Computed values

Formula & Symmetry & Case & expt. & Theory & Remark & Result \\
\hline
Ir3PtAl4 & P4/mmm & neutral H_i, 32-atom cell & - & vdW-DF2 & - & density of states within about 0.4 eV of the Fermi level 0.211 states/eV per atom \\
MgGa2Se2Te2 & P1 & Ca substituting for Mg, 1 in 5 & - & r2SCAN & - & lattice constant a 6.069 Å; lattice constant b 6.141 Å; lattice constant c 6.929 Å; mean distance from the doped site to its 4 nearest neighbours 2.931 Å; change in volume per atom 2.082 % \\
CaPtCuGa2(100) surface & P4/nmm & 4.3 Å film & - & r2SCAN+SOC & doubtful: the cells may differ in a second way, such as a distortion that only some of them made, so their differences needn't come from the stated change & density of states within about 0.2 eV of the Fermi level 0.508 states/eV per atom \\
ZrMoGe & Pnma & (100) surface, 3.5 Å film & - & PBEsol & - & work function 3.59 eV \\
Mg3Ir2RhGa3(10-10) surface & P-62m & 12.6 Å film & - & r2SCAN & - & mean distance to the nearest neighbour 2.580 Å; distance between the film's outermost nuclei 11.19 Å; shortest distance between two atoms 2.471 Å \\
wurtzite-stannite Cu2CdSnS4 & - & - & Cu2CdSnS4 (I-42m): band gap 1.45 eV & HSE06 & doubtful & calculated widest gap near the Fermi level 1.277 eV \\
HfCoPt2(100) surface & I4/mmm & 7.8 Å film & - & r2SCAN & - & net moment 0.38 μB per atom \\
YSc5InN7 & Cm & - & - & r2SCAN & - & lattice constant a 10.23 Å; lattice constant b 4.588 Å; lattice constant c 7.253 Å \\
Ag13Al2Ga11O26 & P-1 & close pair & - & PET-OMat-S (machine-learned potential) & - & interaction energy of the pair (negative for attraction) -0.016 eV \\
TaNb4Ga3(101) surface & I4/mcm & 11.3 Å film & - & HSE06 & doubtful: it includes the strain energy of another functional's geometry & surface energy 2.36 J/m² \\
Ba3LiZn2Cd3Ga6 & C2 & - & - & PBEsol & - & energy of formation -0.34 eV per atom \\
Ra2Sn(111) surface & Fm-3m & 19.6 Å film & - & r2SCAN & - & electron affinity 1.87 eV \\